Calculated properties

When ZnB₂GeO₆ [R3̄] is calculated with MACE-MPA-0 (machine-learned potential), the shear modulus (VRH average) is 79.10 GPa, the VRH Young's modulus is 203.8 GPa, the elastic stiffness constant C11 is 364.3 GPa, the elastic stiffness constant C12 is 119.6 GPa, the elastic stiffness constant C13 is 72.37 GPa and the elastic stiffness constant C33 is 234.8 GPa.
When TiZrSe3Te [P3m1] is calculated with rVV10, the cell volume per atom is 25.4 A^3/atom.
When MoWSi₂C₄ [P3m1] (uniaxially strained by +2% along [0001]) is calculated with SCAN, the D(E) averaged from about 0.2 eV below to about 0.2 eV above EF is 0.397 states/eV per atom.
When Na₃LiI₄ [I4̄2m] is calculated with LDA, the conduction-band effective mass is 0.34 m₀.
We ran LDA on Al₄GaPdSc [P4/mmm] and found that its D(E) averaged from about 0.2 eV below to about 0.2 eV above EF is 0.310 states/eV per atom.
When AuRbKBr₃Cl [Pm] is calculated with LDA, the D(E) averaged from about 0.2 eV below to about 0.2 eV above EF is 0.409 states/eV per atom.
When Na2YBiTe4 [P2/m] (-1% biaxial strain in the (100) plane) is calculated with HSE06, the calculated E_gap is 1.98 eV.
We ran r²SCAN on BaSrSc2Se6 [Cm] and found that its average distance from the Se site to its first coordination shell is 2.836 angstrom.
When Mo₃S₂Se₄ [P3̄m1] is calculated with r2SCAN+rVV10, the D_calc is 6.279 g/cm³, the average nearest-neighbor distance is 2.503 angstrom, the lattice parameter a is 3.276 angstrom, the c-axis lattice parameter is 19.00 angstrom and the mean distance between the molybdenum site and the 6 closest atoms is 2.503 angstrom.
We ran r²SCAN on BiOF [R-3m] and found that its cell volume per atom is 15.5 A^3/atom. As measured, BiOF (P4/nmm) has a volume of 14.57 Å³/atom (diffraction).
When Ga₂NbTa [Pm] is calculated with PET-MAD-S 1.6 (machine-learned potential), the maximum phonon frequency at Γ (simulation cell) is 295.1 cm-1 and the E_mix (ref. NbGa and TaGa, both Cmcm) is 0.120 meV per atom.
We ran HSE06 on Au₂Pt [P3̄m1] and found that its cell volume per atom is 16.6 A^3/atom.